{"formula": "Hf5C4S", "sg": "R-3m, no. 166", "xc": "DFT (PBEsol)", "energy of formation [eV/atom]": -1.1}
{"formula": "Mg2GdAu", "sg": "I4/mmm, no. 139", "xc": "PBEsol+SOC", "density of states within about 0.4 eV of the Fermi level [states/eV per atom]": 1.202, "largest spin moment on one atom [μB]": 6.827, "largest orbital moment on one atom, in size [μB]": 0.124}
{"formula": "NiAu2", "sg": "C2/m", "case": "at 16 GPa", "xc": "PET-OMat-S (machine-learned potential)", "volume [Å³/atom]": 14}
{"formula": "MnH2", "sg": "I4/mmm, no. 139", "case": "pressure: 10 GPa", "xc": "MS-B86bl", "remark": "not the ground state", "volume [Å³/atom]": 6}
{"formula": "MgSc2Fe", "sg": "P4/mmm, no. 123", "xc": "AM05", "remark": "doubtful", "mean Fermi velocity [10⁵ m/s]": 3.233}
{"formula": "Fe3Se4", "sg": "Fd-3m", "lab value": "Fe3Se4 (C2/m): band gap = 0 eV (metallic, no gap)", "xc": "HSE06 hybrid DFT", "remark": "not the ground state", "calculated band gap [eV]": 0.0}
{"formula": "In4Al2N3As3", "sg": "P3m1, no. 156", "xc": "r2SCAN meta-GGA", "lattice constant a [Å]": 3.791, "lattice constant c [Å]": 18.96, "density [g/cm³]": 5.491, "mean distance to the nearest neighbour [Å]": 2.218, "shortest distance from N to its first shell of neighbours [Å]": 1.841, "longest distance from N to its first shell of neighbours [Å]": 2.267}
{"formula": "A15 Fe", "sg": "Pm-3n", "lab value": "Fe (fcc, Fm-3m): ordered moment = 0.7 μB (for Fe, metastable fcc phase)", "xc": "DFT (PBEsol)", "density of states within about 0.2 eV of the Fermi level [states/eV per atom]": 1.153, "spin polarisation near the Fermi level [%]": 54.44, "largest spin moment on one atom [μB]": 2.134}
{"formula": "Ta3Ag", "sg": "Pm-3n, no. 223", "xc": "OFR2", "density of states within about 0.2 eV of the Fermi level [states/eV per atom]": 1.455}
{"formula": "MgNa2SnSe4", "sg": "I-4, no. 82", "xc": "DFT (PBEsol)", "hole mass (harmonic mean over directions) [m_e]": 0.543}
{"formula": "Cd4SnSe5", "sg": "I-4, no. 82", "xc": "DFT (PBEsol)", "volume [Å³/atom]": 30}
{"formula": "thiourea (CH4N2S) phase VI", "sg": "Pnma", "case": "at 2 GPa", "xc": "PET-OMat-S+D3(BJ) (machine-learned potential)", "volume [Å³/atom]": 9}
{"formula": "LaCoNb2O7Br", "sg": "P4/mmm, no. 123", "case": "under biaxial strain of +0.75% in the (001) plane", "xc": "DFT (PBEsol)", "volume [Å³/atom]": 15}
{"formula": "TiPt2S3Se3", "sg": "P3m1", "xc": "r²SCAN+D3(BJ)", "density [g/cm³]": 7.011, "mean distance to the nearest neighbour [Å]": 2.457, "lattice constant a [Å]": 3.571, "lattice constant c [Å]": 16.54, "mean distance from the Ti site to its 6 nearest neighbours [Å]": 2.554}
{"formula": "Pd10SeS7", "sg": "P1, no. 1", "xc": "HSE06 hybrid DFT", "calculated band gap [eV]": 0.0}
{"formula": "LaFeO3", "sg": "Imma, no. 74", "lab value": "LaFeO3 (orthorhombic perovskite, Pnma): saturation moment per atom = 0.0088 μB (single crystal, in a saturating field, weak ferromagnetic moment of canted antiferromagnet, bulk)", "xc": "HSE12", "net moment [μB/atom]": 0.0}
{"formula": "AgIn3As2Te2", "sg": "P-4m2, no. 115", "case": "under +1.5% shear between [001] and [100]", "xc": "PET-OMat-S (machine-learned potential)", "energy relative to the unstrained cell [meV/atom]": 0.545, "shear stress [GPa]": 0.359}
{"formula": "Hf4PbSe8Te2", "sg": "P3m1, no. 156", "xc": "r²SCAN+rVV10", "density [g/cm³]": 7.429, "mean distance to the nearest neighbour [Å]": 2.723, "lattice constant a [Å]": 3.830, "lattice constant c [Å]": 31.82, "mean distance from the Pb site to its 6 nearest neighbours [Å]": 2.788}
{"formula": "AuPd4", "sg": "I4/mmm", "xc": "EAM (force field)", "volume [Å³/atom]": 15}
{"formula": "Co3PdNi4", "sg": "C2/m", "case": "at 5 GPa", "xc": "PBEsol+DMFT", "largest lasting moment of a d shell in the paramagnet [μB]": 1.216, "largest instantaneous moment of a d shell [μB]": 1.733, "mass enhancement of the quasiparticles": 2.594}
{"formula": "Pd2AuSn", "sg": "P4/mmm, no. 123", "xc": "r2SCAN meta-GGA", "energy of formation [eV/atom]": -0.3}
{"formula": "SnPtO4", "sg": "I41md", "xc": "TM", "calculated band gap [eV]": 0.9}
{"formula": "Zr3V2C3N2", "sg": "I4/mmm, no. 139", "xc": "MACE-MPA-0 (machine-learned potential)", "remark": "without LO-TO splitting", "top optical phonon [cm-1]": 671}
{"formula": "In4Al3Sb2As5", "sg": "R3m, no. 160", "xc": "r2SCAN meta-GGA", "volume [Å³/atom]": 28}
{"formula": "B4SbAsP2", "sg": "Pm, no. 6", "case": "under +4.5% shear between [010] and [001]", "xc": "MACE-MPA-0 (machine-learned potential)", "energy relative to the unstrained cell [meV/atom]": 4.587, "shear stress [GPa]": 2.370}
{"formula": "Zr3GaC", "sg": "Cmcm", "xc": "DFT-LDA", "remark": "doubtful: it includes the strain energy of another functional's geometry", "energy of formation [eV/atom]": -0.7}
{"formula": "RuGeO4", "sg": "Cmmm", "case": "on the lattice of RuWO4", "xc": "DFT (PBEsol)", "density of states within about 0.2 eV of the Fermi level [states/eV per atom]": 0.564}
{"formula": "HgAlSbSe", "sg": "R3m", "xc": "vdW-DF-cx", "shear modulus (Hill average) [GPa]": 20.44, "Young's modulus (Hill average) [GPa]": 54.20, "elastic constant C11 [GPa]": 79.83, "elastic constant C12 [GPa]": 36.17, "elastic constant C13 [GPa]": 34.91, "elastic constant C33 [GPa]": 96.33}
{"formula": "Ti4NiGaN2", "sg": "P-6m2", "xc": "PET-OMat-S (machine-learned potential)", "lowest optical phonon at the zone centre (negative if imaginary) [cm⁻¹]": 82.32}
{"formula": "Pt2Ni3In4", "sg": "P3m1, no. 156", "xc": "r²SCAN+rVV10", "energy of formation [eV/atom]": -0.3}
{"formula": "Hf3IrPdIn3", "sg": "P-6, no. 174", "xc": "SevenNet-l3i5 (machine-learned potential)", "bulk modulus [GPa]": 114}
{"formula": "CaPb2", "sg": "R-3m, no. 166", "xc": "LAK", "density of states within about 0.2 eV of the Fermi level [states/eV per atom]": 0.176, "mean Fermi velocity [10⁵ m/s]": 4.489}